crystal; space group; system; method; remark; result; lab value
15R-zinc sulphide; -; +4.5% shear strain between [11-20] and [1-100]; DFT (PBE); -; "hole mass (harmonic mean over directions) 0.445 m_e; energy relative to the unstrained cell 3.779 meV/atom; shear stress 1.281 GPa"; unstrained ZnS (phase not stated): hole mass = 0.58 m_e (300 K, zincblende and wurtzite not distinguished)
Ca2TiSnO6; #123; -; r2SCAN meta-GGA; -; calculated band gap 2.28 eV; -
CdS (cadmium sulphide); #186; -; DFT (PBE); -; volume 26.0 Å³/atom; CdS (F-43m): volume = 24.81 Å³/atom (diffraction)
LaNaOS; P4/nmm; -; LDA+U; doubtful; hole mass (harmonic mean over directions) 0.760 m_e; -
Cu3Au-type NbIr3; -; -; DFT (PBE); -; "density of states within about 0.2 eV of the Fermi level 0.400 states/eV per atom; mean Fermi velocity 5.933 10⁵ m/s; shear modulus (Hill average) 209.0 GPa; Young's modulus (Hill average) 515.2 GPa; elastic constant C11 532.9 GPa; elastic constant C12 215.3 GPa"; -
SiGe; #187; -; DFT (PBEsol); -; "elastic constant C33 189.5 GPa; elastic constant C44 43.81 GPa; Poisson's ratio (Hill average) 0.218; Vickers hardness (empirical estimate) 8.491 GPa; longitudinal speed of sound in a polycrystal 6.300 km/s; transverse speed of sound in a polycrystal 3.781 km/s"; -
Pb2ScNbO6 (lead scandium niobate); #38; -; DFT (PBEsol); doubtful; mean electron effective mass 0.98 m_e; -
CoNiSi4; P4/mmm; -1.5% biaxial strain in the (001) plane; DFT (PBEsol); -; volume 12.5 Å³/atom; -
InGa3O6; #8; -; SevenNet-l3i5 (machine-learned potential); -; volume 11.9 Å³/atom; -
Mg2SSe; #31; -; PET-MAD-S 1.6 (machine-learned potential); -; volume 24.5 Å³/atom; -
GeSi3; P3m1; +2.4% biaxial strain in the (0001) plane; Tersoff (force field); -; volume 21.4 Å³/atom; -
BSbO4; #141; -; DFT-LDA; -; "elastic constant C13 163.3 GPa; elastic constant C33 575.0 GPa; elastic constant C44 125.6 GPa; Poisson's ratio (Hill average) 0.281; longitudinal speed of sound in a polycrystal 7.975 km/s; transverse speed of sound in a polycrystal 4.400 km/s"; -
Mg4ZnO5; R-3m; -1.5% biaxial strain in the (10-10) plane; SevenNet-l3i5+D3(BJ) (machine-learned potential); -; volume 9.2 Å³/atom; -
TiNbN2; #141; -; DFT-LDA; -; volume 9.7 Å³/atom; -
hexagonal nickel selenide; #194; -; PET-OMat-S (machine-learned potential); -; volume 15.4 Å³/atom; volume = 15.55 Å³/atom (diffraction)
InAlAsSb; #25; +1.5% biaxial strain in the (100) plane; DFT (PBE); -; "energy relative to the unstrained cell 3.648 meV/atom; mean in-plane stress, positive in tension 1.362 GPa"; -
NbVMoO8; #8; +2% uniaxial strain along [001]; r2SCAN meta-GGA; -; "lattice constant a 19.93 Å; lattice constant b 3.721 Å; lattice constant c 4.041 Å; density 4.075 g/cm³; mean distance to the nearest neighbour 1.776 Å; shortest distance from V to its first shell of neighbours 1.604 Å"; -
Ge2N2O; #36; -0.5% uniaxial strain along [001]; PBE0@PBE; -; calculated smallest direct gap 5.229 eV; -
MgZnO2; #160; -; DFT-LDA; -; calculated smallest direct gap 1.619 eV; MgZnO2 (alloy, P63mc): band gap = 4.5 eV (film)
Pt3Pb2TeS; R3m; +1.5% biaxial strain in the (0001) plane; PET-MAD-S 1.6 (machine-learned potential); -; volume 24.3 Å³/atom; -
Nowotny–Juza lithium zinc phosphide; -; -; PBEsol+D3; -; "shear modulus (Hill average) 54.06 GPa; Young's modulus (Hill average) 129.4 GPa; elastic constant C11 132.1 GPa; elastic constant C12 40.87 GPa; elastic constant C44 60.57 GPa"; -
CrGeSeTe; #160; -; DFT (PBE); -; formation energy -0.19 eV/atom; -
In5PAs4; #160; +2.25% shear strain between [11-20] and [1-100]; PET-OMAD-S (machine-learned potential); -; "energy relative to the unstrained cell 1.315 meV/atom; shear stress 0.664 GPa"; -
SrLaFeTiO6; F-43m; -1.5% uniaxial strain along [111]; DFT (PBEsol); -; "density of states within about 0.2 eV of the Fermi level 0.387 states/eV per atom; spin polarisation near the Fermi level -99.99 %; largest spin moment on one atom 0.930 μB; energy relative to the unstrained cell 2.225 meV/atom; uniaxial stress, positive in tension -4.122 GPa"; -
ZrSn2S6; -; 2D sheet; HSE06@PBE; -; calculated smallest direct gap 2.448 eV; -
Y7AlN8; Cm; -; DFT-LDA; -; hole mass (harmonic mean over directions) 0.448 m_e; -
matlockite-type BaFI; #129; -2.25% uniaxial strain along [110], other dimensions held; DFT (PBE); -; mean electron effective mass 0.51 m_e; -
AgCu5Sn2; #6; -; SevenNet-0 (machine-learned potential); -; "shear modulus (Hill average) 18.92 GPa; Young's modulus (Hill average) 53.57 GPa; Poisson's ratio (Hill average) 0.416; longitudinal speed of sound in a polycrystal 3.824 km/s; transverse speed of sound in a polycrystal 1.452 km/s; elastic Debye temperature 197.4 K"; -
Lu2CoO4; #62; -; r2SCAN meta-GGA; -; calculated gap between filled and empty bands at the mesh's k-points, which can be wider than the band gap (0 if under 0.1 eV) 1.32 eV; -
MgHfZr2; #25; at 8 GPa; DFT (PBEsol); -; "longest distance from Zr to its first shell of neighbours 3.108 Å; change in volume -7.950 %"; -
WMoSSe3; #156; -2% biaxial strain in the (0001) plane; GFN1-xTB (tight binding); -; "energy relative to the unstrained cell 8.847 meV/atom; mean in-plane stress, positive in tension -3.922 GPa"; -
ZnHfF6; #225; -1.2% biaxial strain in the (110) plane; DFT (PBE); -; volume 16.6 Å³/atom; -